{"compound": "(100) intermetallic Hf₃Al₂ surface", "space_group": "P4₂/mnm", "system": "film thickness 15.0 Å", "method": "DFT (r2SCAN)", "vacuum work function [eV]": 3.81}
{"compound": "ordered GaP₀.₂₅As₀.₇₅", "space_group": "P-4m2", "system": "point defect Ge_P, 1-in-4 replacement", "experiment": "GaP0.25As0.75 (alloy, F-43m): band gap 1.72 eV (film, photoluminescence)", "method": "hybrid DFT (HSE06)", "calculated maximum gap around the Fermi energy [eV]": 1.431, "calculated ε(lowest unoccupied) − ε(highest occupied) [eV]": 0.000}
{"compound": "Zr₃SSe₃Te₂", "space_group": "P3m1", "method": "r2SCAN+D3(BJ)", "unit-cell edge length a [Å]": 3.823, "cell parameter along the c axis [Å]": 19.06}
{"compound": "HfTi4NbN6", "space_group": "P4mm", "system": "neutral Nb-on-Ti antisite (site 1 of 4), 48-atom cell, from the pure elements", "method": "PET-OMat-S (machine-learned potential)", "energy of formation [eV]": 1.48}
{"compound": "SnBiSbTe₄", "system": "neutral point defect V_Sn (site 2 of 2) in a sheet, 28-atom simulation cell, with respect to the elemental phases", "method": "r2SCAN+D3(BJ)-ATM", "remark": "doubtful: it includes the strain energy of another functional's geometry", "energy of formation [eV]": 1.42}
{"compound": "Ti₂RhN (titanium rhodium nitride)", "space_group": "R-3m", "method": "DFT (r2SCAN)", "cell volume per atom [Å^3/atom]": 12.3}
{"compound": "VMo₃Ga₂C₂ (vanadium molybdenum gallium carbide)", "space_group": "P3m1", "method": "DFT (PBEsol)", "lowest q = 0 optical phonon frequency ν_opt (minus sign if imaginary) [cm⁻¹]": 85.82}
{"compound": "CaYCuTe₃ (calcium yttrium copper telluride)", "space_group": "P2₁/m", "system": "(010) slab, film thickness 8.4 Å", "method": "HSE12s", "calculated E_gap [eV]": 2.10}
{"compound": "Cd₃ZnSe₂Te₂", "space_group": "Amm2", "system": "neutral point defect Te_Zn, 32-atom simulation cell, with respect to the elemental phases", "method": "r2SCAN+D3(BJ)", "remark": "doubtful: it includes the strain energy of another functional's geometry", "energy of formation [eV]": 2.54}
{"compound": "Zr₂TiGeO₈", "space_group": "P2", "system": "point defect Al_Ge, 1-in-4 replacement", "method": "r2SCAN+rVV10", "total magnetization of the cell [Bohr magnetons]": 1, "max. atomic spin moment ms [Bohr magnetons]": 0.374}
{"compound": "intermetallic PtPd₁₄Bi", "space_group": "Amm2", "system": "neutral point defect V_Pd (site 2 of 7), 32-atom simulation cell, with respect to the elemental phases", "method": "hybrid DFT (HSE06)", "remark": "doubtful: it includes the strain energy of another functional's geometry", "energy of formation [eV]": 1.14}
{"compound": "Cr4SnS8", "space_group": "F-43m", "method": "DFT (r2SCAN)", "cell volume per atom [Å^3/atom]": 20.0}
{"compound": "MoReS4", "space_group": "Cm", "system": "sheet, 2 layers", "method": "HSE06+D3(BJ)", "remark": "doubtful", "VBM depth below vacuum [eV]": 5.16}
{"compound": "Hf₂Zr₄Pt₃AuNi₂Al₆", "space_group": "Cm", "method": "r2SCAN+rVV10", "remark": "doubtful: the cell and its end members may not have kept one structure", "ΔE_mix vs. Amm2 HfZr₂Pt₂NiAl₃ and Amm2 HfZr₂Au₂NiAl₃ [meV/atom]": 4.536}
{"compound": "ordered SnS₀.₅Se₀.₅", "space_group": "R3m", "system": "neutral point defect S_Sn (next to 3 S), 28-atom simulation cell, with respect to the elemental phases", "method": "SCAN+rVV10", "remark": "doubtful: it includes the strain energy of another functional's geometry", "energy of formation [eV]": 1.01}
{"compound": "Ga₂AlInAs₂Sb₂", "space_group": "C2/m", "method": "vdW-DF-C09", "calculated E_gap [eV]": 0.00}